First-principles data

Task: estimate the PET-OMAD-S (machine-learned potential) result for rutile niobium dioxide.
Answer: cell volume per atom 12 A^3/atom
In the lab, NbO2 (I41/a) shows a volume of 11.72 Å³/atom (diffraction).

Task: estimate the DFT-PBEsol result for Ti₂Pt₂GeSi (#160) (-0.75% uniaxial strain parallel to [0001]).
Answer: cell volume per atom 17 A^3/atom

Task: estimate the PET-MAD-S 1.6 (machine-learned potential) result for SrPtGe₃ (#107) (+1.2% uniaxial strain parallel to [001]).
Answer: cell volume per atom 21 A^3/atom

Q: What does DFT-HSE06 give for Fe3Ir (Pm-3n)?
A: The cell volume per atom is 13 A^3/atom.

Q: What does r²SCAN+D3(BJ) give for HfTa₃C₄ (#65)?
A: The cell volume per atom is 11 A^3/atom.

Q: What does DFT-r2SCAN give for LuNbN₂ (#194)?
A: The cell volume per atom is 12 A^3/atom.

Q: What does BEEF-vdW give for Ba3La (Pm-3m)?
A: The cell volume per atom is 53 A^3/atom.

Q: What does r²SCAN+SOC give for ZrV2C (Cmcm)?
A: The cell volume per atom is 13 A^3/atom.

Q: What does DFT-r2SCAN give for Sr2LaNbO6 (R-3)?
A: The cell volume per atom is 15 A^3/atom.

Q: What does r²SCAN+D3(BJ)-ATM give for Ta₃Nb₂Bi (#65)?
A: The cell volume per atom is 19 A^3/atom.

Q: What does DFT-r2SCAN give for Ag2S (P212121)?
A: The cell volume per atom is 18 A^3/atom.
Measurements on Ag2S (P21/c) find a volume of 17.97 Å³/atom (diffraction).

Q: What does DFT-r2SCAN give for Nb₂CuCS₂ (#156) (at 7.5 gigapascals)?
A: The cell volume per atom is 14 A^3/atom.